DFT results

Formula	Space group	System	Theory	Remark	Result	experiment
WS2	-	isolated sheet, under an in-plane biaxial strain of +1.2%	LDA	-	electron affinity 4.16 eV	-
Ga2TeSe	P-3m1	+0.75% uniaxial strain along [1-100]	PBE+D3(BJ)	-	energy relative to the unstrained cell 0.297 meV/atom; uniaxial stress, positive in tension 0.545 GPa	-
GeSiAs2Cl2	C2	-	HSE06@PBE	-	theoretical band gap 1.52 eV	-
InTe	-	isolated sheet	r²SCAN	-	mean in-plane Young's modulus of the sheet 45.11 N/m	-
Ni3Cu3Sn2	Pm	-2% uniaxial strain along [100]	PBE	-	longest distance from Cu to its first shell of neighbours 2.837 Å; mean transverse strain 0.849 %	-
GaBi	P63/mmc	-	PBE	-	density of states within about 0.2 eV of the Fermi level 0.558 states/eV per atom	-
LuOs3B2	P6/mmm	+1.6% (10-10) biaxial strain, out-of-plane dimension fixed	PBE	-	density of states within about 0.2 eV of the Fermi level 0.554 states/eV per atom; energy relative to the unstrained cell 12.54 meV/atom; mean in-plane stress, positive in tension 8.972 GPa	-
CsZn2Al2	I4/mmm	-	PBEsol	-	theoretical band gap 0.00 eV	-
SrCaSTe	R3m	-1% uniaxial deformation along [0001]	MACE-MPA-0 (machine-learned potential)	-	energy relative to the unstrained cell 0.486 meV/atom; uniaxial stress, positive in tension -0.516 GPa	-
SnPtSe4	P-3m1	-	LDA	doubtful: it relaxed to a cell whose proportions differ from the given one's by over 8%	volume 21.8 Å³ per atom	-
Sn5Si3	P1	(001) plane strained biaxially by -2.4%	PBE	-	density of states within about 0.2 eV of the Fermi level 0.293 states/eV per atom	-
BaAlGaO3F2	P-62c	-	SevenNet-l3i5 (machine-learned potential)	-	lowest optical phonon at the zone centre (negative if imaginary) -37.27 cm⁻¹	-
GeSi2O6	C222	-	PBEsol	-	formation energy -2.31 eV per atom	-
VO	R-3m	+1% uniaxial deformation along [0001]	mBJ	-	magnetic moment 0.00 μB per atom	-
LaMnSn2	Cmcm	-	PBE	-	magnetic moment 0.76 μB per atom	-
CdI2	-	sheet, +4% biaxial strain in its plane	r²SCAN	-	energy relative to the unstrained cell 18.27 meV/atom; mean in-plane stress, positive in tension 1.264 N/m	-
GaAlNSb	P3m1	-	SevenNet-l3i5 (machine-learned potential)	-	volume 18.8 Å³ per atom	-
PdNi3	R-3m	ferromagnetic configuration	LAK	-	density of states within about 0.4 eV of the Fermi level 0.733 states/eV per atom; spin polarisation near the Fermi level -62.26 %; largest spin moment on one atom 1.077 μB	-
SiP	-	isolated sheet	LDA	-	theoretical band gap 1.72 eV	-
Al4PAs2Sb	Amm2	-	PBEsol	-	density 3.586 g/cm³; mean distance to the nearest neighbour 2.447 Å; lattice constant a 8.133 Å; lattice constant b 8.135 Å; lattice constant c 11.49 Å	-
Ta2Se8I	I422	(001) plane strained biaxially by -1.6%	PBE	-	strain normal to the (001) plane 0.175 %	-
GeO2	C2221	(001) plane strained biaxially by -1%	PET-MAD-S 1.6 (machine-learned potential)	-	volume 15.9 Å³ per atom	unstrained GeO2 (P42/mnm): volume 9.26 Å³/atom (diffraction)
infinite-layer CaCoO2	P4/mmm	+2% uniaxial deformation along [100]	PBE	-	density of states within about 0.2 eV of the Fermi level 0.759 states/eV per atom; mean Fermi velocity 2.723 10⁵ m/s; spin polarisation near the Fermi level -74.79 %; largest spin moment on one atom 1.761 μB; energy relative to the unstrained cell 2.340 meV/atom; uniaxial stress, positive in tension 2.781 GPa	-
PtIn2	Fm-3m	-	PBE	-	formation energy -0.48 eV per atom	-
bct C	I4/mmm	-	SevenNet-0 (machine-learned potential)	-	volume 6.0 Å³ per atom	C (Fd-3m): volume 5.67 Å³/atom (313 K, diffraction)
Ge3Si3N8	Pm	-	PBE	-	hole mass (harmonic mean over directions) 1.337 m_e	-
SrGaSn	P63/mmc	-	B3LYP	-	theoretical band gap 0.00 eV	-
Pd	Fm-3m	-	PBE	-	elastic constant C44 63.60 GPa	C44 70.77 GPa (single crystal, 220 K)
AlIn2GaSe6	R3	-	PBEsol	-	volume 23.0 Å³ per atom	-
WMoS2Te2	P3m1	(0001) plane strained biaxially by -1%	PBE+D3(BJ)	-	volume 20.1 Å³ per atom	-
Sn2CO2	I-4m2	-	PBE+D3(BJ)	-	formation energy -0.48 eV per atom	-
Ba2LaRuO6	R-3	external pressure of 10 GPa	PBE0@PBE	-	theoretical band gap 2.84 eV	-